DFT results

Task: estimate the HSE12s result for MnP-type PtGe (space group #62) (biaxial ε<sub>∥</sub> = +3%, (001) plane).
Answer: calculated band gap 0.00 eV
In experiments on unstrained PtGe (B31, Pnma), the band gap is 0 eV (a metal, no gap).

Task: estimate the PBEsol+SOC result for ordered HfS<sub>0.5</sub>SeTe<sub>0.5</sub> (space group #156).
Answer: calculated band gap 0.00 eV

Task: estimate the DFT-LDA result for spinel ZnGa<sub>2</sub>O<sub>4</sub> (space group #227) (1.5 GPa).
Answer: calculated band gap 2.57 eV

Q: What does GGA-PBEsol give for Cs2PoI6 (space group I4/m) (+4.5% biaxial strain in the (001) plane)?
A: The calculated band gap is 1.33 eV.

Q: What does r²SCAN give for Ta2CSb (space group P63/mmc)?
A: The calculated band gap is 0.00 eV.

Q: What does HSEsol give for CaO<sub>2</sub> (space group #63) (biaxial ε<sub>∥</sub> = -3%, (001) plane)?
A: The calculated band gap is 4.49 eV.

Q: What does HSE give for NaPtPS<sub>4</sub> (space group #140)?
A: The calculated band gap is 2.61 eV.

Task: estimate the PBEsol+DMFT result for VS (space group #62) (biaxial ε<sub>∥</sub> = +1%, (001) plane).
Answer: calculated band gap 0.00 eV

Q: What does GGA-PBEsol give for Ba<sub>2</sub>SrPbTeS<sub>3</sub> (space group #6)?
A: The calculated band gap is 1.94 eV.

Q: What does vdW-DF give for In<sub>8</sub>SnPb (space group #12) (biaxial ε<sub>∥</sub> = -0.8%, (010) plane)?
A: The calculated band gap is 0.00 eV.

Task: estimate the GGA-PBEsol result for Ti<sub>3</sub>WCo<sub>2</sub> (space group #123).
Answer: calculated band gap 0.00 eV

Task: estimate the MS1 result for MgPbS<sub>2</sub> (space group #12).
Answer: calculated band gap 1.48 eV

Task: estimate the HSE03 result for BaCu<sub>2</sub>S<sub>2</sub> (space group #141) (biaxial ε<sub>∥</sub> = -1%, (001) plane).
Answer: calculated band gap 2.50 eV
Experiment gives unstrained BaCu2S2 (α, Pnma) a band gap of 2.3 eV.

Q: What does PBEsol+D3(BJ) give for CaCd3Al (space group I4mm) (at 2 GPa)?
A: The calculated band gap is 0.00 eV.

Q: What does GGA-PBEsol give for RhPdO<sub>2</sub> delafossite (ε_[11-20] = -3%, uniaxial)?
A: The calculated band gap is 0.00 eV.
Experimentally, unstrained RhPdO2 (R-3m) has a band gap of 0 eV (metallic, no gap).

Q: What does HSE06+D3(BJ) give for MgSnO<sub>3</sub> (space group #11) (biaxial ε<sub>∥</sub> = +3%, (001) plane)?
A: The calculated band gap is 3.44 eV.
In the lab, MgSnO3 (phase not stated) shows an optical gap of 3.38 eV (film, direct allowed, spray-deposited from 1:1 Mg:Sn solution, annealed at 500 C, Tauc plot).

Task: estimate the HSEsol result for ordered Sc<sub>2</sub>Hf<sub>0.5</sub>Ti<sub>0.5</sub>Ir<sub>3</sub> (space group #12) (+1% (100) biaxial strain, out-of-plane dimension fixed).
Answer: calculated band gap 0.00 eV

Q: What does HSE give for Mg<sub>2</sub>ZnO<sub>3</sub> (space group #12)?
A: The calculated band gap is 4.95 eV.

Q: What does GGA-PBEsol give for Ta<sub>2</sub>AlC MAX phase (space group #194) (+2.4% (10-10) biaxial strain, out-of-plane dimension fixed)?
A: The calculated band gap is 0.00 eV.
In experiments on unstrained Ta2AlC (211 MAX phase, P63/mmc), the band gap is 0 eV (a metal, no gap).

Q: What does HSE give for rock-salt AlN (15 GPa)?
A: The calculated band gap is 6.61 eV.
Experiment gives AlN (hexagonal) at ambient pressure a band gap of 6.2 eV (300 K, direct).

Task: estimate the rVV10 result for ordered GaTe<sub>0.75</sub>Se<sub>0.25</sub> (space group #6) (remark: doubtful: the gap is so narrow that the bands may be crossed or inverted).
Answer: calculated band gap 0.11 eV

Q: What does GGA-PBEsol give for Mg3CdS4 (space group P-43m)?
A: The calculated band gap is 2.62 eV.

Task: estimate the RS-DDH result for K<sub>2</sub>PbSeSO<sub>8</sub> (space group #160).
Answer: calculated band gap 7.11 eV

Task: estimate the r2SCAN+rVV10 result for ordered Ta<sub>1.5</sub>Nb<sub>0.5</sub>Rh<sub>2</sub>In (space group #38) (+1.6% (010) biaxial strain, out-of-plane dimension fixed).
Answer: calculated band gap 0.00 eV